Simulation summary

MACE-MPA-0 (machine-learned potential) gives Hf$_2$LaKS$_6$ (space group P4/mmm, tetragonal) (remark: doubtful: the cell is unstable against strain in DFT) an elastic tensor component C$_{44}$ of 21.39 GPa, a VRH Poisson's ratio of 0.293, a polycrystalline P-wave velocity of 4.664 km s⁻¹, a transverse elastic wave velocity in the polycrystal of 2.524 km s⁻¹ and a Θ$_D$ (elastic) of 290.0 K.
LAK predicts that cubic VO (remark: not the ground state; doubtful) has a volume per atom of 9.4 Å^3/atom. Experimentally, it has a volume of 8.74 Å³/atom (diffraction).
PET-MAD-S 1.6 (machine-learned potential) gives BiCuCs$_2$Br$_6$ (space group P4/mmm, tetragonal) a bulk modulus B of 26 GPa.
DFT-PBE gives Si$_3$H (space group P$\bar{3}$m1, trigonal) (+2% biaxial strain in the (0001) plane, other dimensions held) a calculated lowest direct bandgap of 1.048 eV.
DFT-PBEsol gives HfZr3Si4 (space group Pm) (remark: doubtful: it includes the strain energy of another functional's geometry) a ΔH$_f$ of -0.99 eV atom⁻¹.
DFT-PBEsol predicts that NiTiSi$_4$ (space group Amm2, orthorhombic) (at 5 GPa) has a volume per atom of 12.6 Å^3/atom.
DFT-PBEsol predicts that Ga$_3$AuCo (space group P3m1, trigonal) (on the lattice of CoAuAl3) has a DOS near E$_F$ (about ±0.2 eV) of 0.239 states/eV per atom.
DFT-PBEsol predicts that ordered AlAs$_{0.5}$Sb$_{0.5}$ (space group P$\bar{4}$m2, tetragonal) (+3% biaxial strain in the (001) plane, other dimensions held) has a mean nearest-neighbor separation of 2.586 Å, a d$_{min}$(Sb–first shell) of 2.676 Å and a longest Sb–neighbour distance in the first coordination sphere of 2.676 Å.
PBE+D3(BJ) gives CdI2-type MgI$_2$ (-1.2% biaxial strain in the (0001) plane) a volume per atom of 32.9 Å^3/atom. As measured, unstrained MgI2 (P-3m1) has a volume of 34.18 Å³/atom (150 K, diffraction).
DFT-PBEsol gives half-Heusler YNiBi (space group F-43m) a bulk modulus B of 89 GPa.
r2SCAN+rVV10 predicts that a 2D form of PbI$_2$ has an EA of 3.79 eV.
PET-OMat-S (machine-learned potential) predicts that ordered Si$_{0.5}$Ge$_{0.5}$ (space group P$\bar{6}$m2, hexagonal) has a volume per atom of 22.0 Å^3/atom.
DFT-PBE predicts that AuCuSn2 (space group P-3m1) has a volume per atom of 21.5 Å^3/atom.
HSE06@PBE gives CdLi$_2$SiS$_4$ (space group I$\bar{4}$, tetragonal) (-2% uniaxial strain along [001]) a calculated lowest direct bandgap of 4.329 eV. When unstrained CdLi2SiS4 (Pmn21) is measured, the band gap is 3.76 eV.
PBE+D3(BJ) predicts that ZrNI (space group R$\bar{3}$m, rhombohedral) (-1.5% biaxial strain in the (0001) plane, other dimensions held) has a conduction-band effective mass of 0.86 m_0.
DFT-PBEsol gives La$_2$Si$_2$O$_7$ (space group Cmc2$_1$, orthorhombic) a volume per atom of 11.3 Å^3/atom. When La2Si2O7 (P-1) is measured, the volume is 13.17 Å³/atom (diffraction).